Simulation summary

| compound | symmetry | system | observed | functional | remark | result |
|---|---|---|---|---|---|---|
| Al₂CuTi | P4/mmm | - | - | revTPSS | - | formation energy -0.4 eV per atom |
| hexagonal C40 TiSi₂ | - | - | TiSi2 (Fddd): volume 14.14 Å³/atom (diffraction) | optB88-vdW | - | volume 14 Å³ per atom |
| AuPt₂Mg₃ | P4/mmm | - | - | PET-OMat-S (machine-learned potential) | - | formation energy -0.8 eV per atom |
| tetragonal NbKO₃ | - | -4.5% uniaxial strain along [001] | - | PBEsol | - | lowest optical phonon at the zone centre (negative if imaginary) -231.3 cm⁻¹ |
| In₂CO | I4̄2d | - | - | SevenNet-0 (machine-learned potential) | - | bulk modulus 104 GPa |
| Sc₃SeP₂ | Immm | - | - | PBEsol | - | density of states within about 0.2 eV of the Fermi level 0.287 states/eV per atom |
| Ti₆BAs₂ | P6̄2m | - | - | HSE06 | - | elastic constant C33 243.5 GPa; elastic constant C44 123.7 GPa; Poisson's ratio (Hill average) 0.218; longitudinal speed of sound in a polycrystal 7.429 km/s; transverse speed of sound in a polycrystal 4.461 km/s; elastic Debye temperature 601.1 K |
| Mg₄CsPAs₂ | P4/mmm | +2% biaxial strain in the (100) plane, other dimensions held | - | vdW-DF3-opt1 | - | energy relative to the unstrained cell 4.660 meV/atom; mean in-plane stress, positive in tension 1.413 GPa |
| BP | P6₃/mmc | - | - | HSE03 | doubtful: it includes the strain energy of another functional's geometry | energy relative to the zinc blende structure 1340 meV/atom |
| PdRu₄Si₅ | P4/mmm | - | - | MS-B86bl | - | calculated band gap 0.0 eV |
| rhombohedral WS₂ | - | -2.4% uniaxial strain along [1-100] | unstrained WS2 (R3m): volume 17.74 Å³/atom (diffraction) | GFN1-xTB (tight binding) | doubtful: it relaxed to a cell whose proportions differ from the given one's by over 8% | volume 17 Å³ per atom |
| POFCl₂ | P2₁/c | - | - | vdW-DF2 | - | calculated smallest direct gap 5.487 eV |